First-principles data

r²SCAN run on intermetallic Pd2In (#227) finished: electronic DOS in a window of about ±0.2 eV centered on the Fermi energy = 0.692 states/eV per atom
GGA-PBEsol run on fluorite-type cobalt disilicide (#225) finished: Voigt–Reuss–Hill shear modulus = 81.76 GPa, VRH-averaged elastic modulus E = 215.3 GPa, elastic constant C11 = 274.0 GPa, elastic constant C12 = 156.4 GPa, elastic constant C44 = 102.0 GPa, VRH Poisson's ratio = 0.317 [experiment: Young's modulus 160 GPa, C11 225 GPa (single crystal, 298 K, ultrasonic), C12 138 GPa (single crystal, 298 K, ultrasonic), C44 84 GPa (single crystal, 298 K, ultrasonic)]
MACE-MPA-0 (machine-learned potential) run on titanium rhodium arsenide (TiRhAs) (#216) finished: volume per atom = 17.3 A^3/atom [experiment: TiRhAs (Pnma): volume 14.88 Å³/atom (diffraction)]
GGA-PBEsol run on ordered Sr0.5Ca0.5GeSe2 (#10), (001) biaxial strain, ε = -1.2% finished: volume per atom = 24.5 A^3/atom
GFN1-xTB (tight binding) run on ordered Sn0.75Si0.25 (#51) (remark: without LO-TO splitting) finished: highest optical phonon frequency at Γ = 344 cm^-1
vdW-DF2 run on intermetallic PtCuAl2 (#139) finished: heat of formation = -0.58 eV/atom
GGA-PBEsol run on ordered Hf0.75Zr0.25O2 (#115) finished: unit-cell parameter a = 3.571 Å, length of lattice vector c = 10.34 Å, calculated density = 9.504 g/cm3, average nearest-neighbor distance ⟨dNN⟩ = 2.064 Å, shortest center-to-vertex distance in the Hf coordination polyhedron = 2.063 Å, longest Hf bond length in the first coordination shell = 2.063 Å
GGA-PBEsol run on Ti2Mo2CN (Imm2) (remark: without LO-TO splitting) finished: highest optical phonon frequency at Γ = 697 cm^-1
r²SCAN run on lithium vanadium selenide (LiVSe3) (#8) finished: heat of formation = -0.77 eV/atom
r²SCAN run on As3B4Sb (#215) finished: highest Γ-point phonon frequency of the simulation cell = 750.1 cm^-1, mixing energy relative to BAs and BSb in the F-43m structure = 57.19 meV atom⁻¹
r²SCAN run on In4P2AsSb (P-4m2) finished: volume per atom = 28.6 A^3/atom
r²SCAN run on intermetallic V3Zn6Al2Ga (#12), (001) biaxial strain, ε = -0.75% finished: longest Al bond length in the first coordination shell = 2.697 Å, strain component in the direction normal to (001) = 0.407 %
BLYP run on ordered Mg0.8Zn0.2Se (#160), under 3 GPa finished: volume per atom = 25.6 A^3/atom
rVV10 run on Sn3S2Se2Te2 (P3m1) finished: minimum optical phonon frequency ω_min at the Γ point (imaginary modes negative) = 18.13 cm^-1
r²SCAN run on Al3In2N3P2 (#160), in the unit cell of Ga2Al3N3P2 finished: electronic DOS in a window of about ±0.2 eV centered on the Fermi energy = 0.092 states/eV per atom
HSE run on BaBiSb (#65), under 4.5 GPa finished: calculated E_gap = 0.00 eV
DD-RSH-CAM run on InGa2AlO6 (R-3), +1.5% biaxial strain in the (0001) plane finished: calculated minimum direct band gap = 5.733 eV
B1WC run on ordered KRbS0.5Se0.5 (#99) finished: absorption edge at α = 10 μm⁻¹ = 3.820 eV, reflectance at 589 nm = 10.43 %, refractive index at 589 nm = 1.954, 589 nm extinction coefficient = 0.000, refractive index at 193 nm = 1.578, 193 nm extinction coefficient = 1.062
HSEsol run on At3CaNa (#194), under 3 GPa finished: calculated minimum direct band gap = 2.227 eV
SOGGA run on Co2GeNi2Pb (#99) finished: magnetic moment = 0.21 μB per atom
GGA-PBEsol run on Br5ClCsIn2Y (#1) finished: total (electronic + ionic) dielectric constant = 11.3
r²SCAN run on BaFNaS (#129), uniaxial strain ∥ [001]: +3.6%, transverse dimensions constant finished: minimum optical phonon frequency ω_min at the Γ point (imaginary modes negative) = 60.90 cm^-1, mean high-frequency relative permittivity = 3.416, static refractive index n(0) averaged over directions = 1.848, refractive index difference ne − no = -0.063
r²SCAN+rVV10 run on titanium tantalum nickel silicide (TiTaNi2Si2) (#38) finished: electronic DOS in a window of about ±0.2 eV centered on the Fermi energy = 0.556 states/eV per atom
HSE06+D3 run on Bi2OS2 (P4/nmm) finished: volume per atom = 21.5 A^3/atom
GGA-PBEsol run on intermetallic Ta5Cr (#164) finished: volume per atom = 16.6 A^3/atom
GGA-PBEsol run on BaAl2O4 (P6322) finished: volume per atom = 14.8 A^3/atom [experiment: volume 14.82 Å³/atom (diffraction)]
BEEF-vdW run on B2Ga2InP5 (#160) finished: calculated E_gap = 0.15 eV
HSE run on rubidium beryllium antimonide (RbBeSb) (#187) (remark: doubtful: it includes the strain energy of another functional's geometry) finished: heat of formation = -0.28 eV/atom
r²SCAN run on K2NaInI4 (P2/m), -0.75% uniaxial strain along [010] finished: strain energy = 0.090 meV atom⁻¹, stress along the uniaxial loading direction (positive for tension) = -0.094 GPa
MS0 run on potassium iridium sulfide (KIrS2) (#160), uniaxial [0001] strain of +3% finished: volume per atom = 20.6 A^3/atom
GGA-PBEsol run on antiperovskite InLa3O finished: minimum optical phonon frequency ω_min at the Γ point (imaginary modes negative) = 88.27 cm^-1
PET-OMAD-S (machine-learned potential) run on In3Ni3Rh3ScY2 (#44), (010) biaxial strain, ε = +0.5% finished: strain energy = 0.495 meV atom⁻¹, average in-plane stress (tensile positive) = 0.934 GPa